Benchmark for zircon-type ScVO4 (I41/amd)

### Band gap
| source | value | notes |
|---|---|---|
| DD-r²SCANH | 4.89 eV | calculated |
| HSE06 | 4.17 eV | calculated |
| mBJ | 3.52 eV | calculated |
| optB88-vdW | 2.51 eV | calculated |
| N12-SX | 4.26 eV | calculated |
| M11 | 9.92 eV | calculated |
| GGA-PBEsol | 2.58 eV | calculated |
| GW (G₀W₀@PBE) | 4.57 eV | calculated |
| GGA-PBE | 2.58 eV | calculated |
| LDA | 2.58 eV | calculated |
| evGW0@PBEsol | 5.22 eV | calculated |
| GW (G₀W₀@r²SCAN) | 4.68 eV | calculated |
| r²SCAN | 3.02 eV | calculated |
| TM | 2.72 eV | calculated |
| measured | 3.49 eV | optical gap, 77 K, lowest band of the luminescence excitation spectrum |

### Highest zone-center phonon (calculated without LO-TO splitting)
| source | value | notes |
|---|---|---|
| r²SCANh | 959 cm⁻¹ | calculated |
| r²SCAN | 938.7 cm⁻¹ | calculated |
| vdW-DF2 | 871.2 cm⁻¹ | calculated |
| GGA-PBEsol | 923 cm⁻¹ | calculated |
| MACE-MPA-0 (machine-learned potential) | 898.5 cm⁻¹ | calculated |
| HSE06 | 963.1 cm⁻¹ | calculated |
| r²SCAN+D3(BJ)-ATM | 944.4 cm⁻¹ | calculated |
| r²SCAN+rVV10 | 945 cm⁻¹ | calculated |
| HISS | 996.4 cm⁻¹ | calculated |
| optB88-vdW | 911 cm⁻¹ | calculated |
| PET-OMAD-S (machine-learned potential) | 912.4 cm⁻¹ | calculated |
| measured | 914.2 cm⁻¹ | powder, Raman |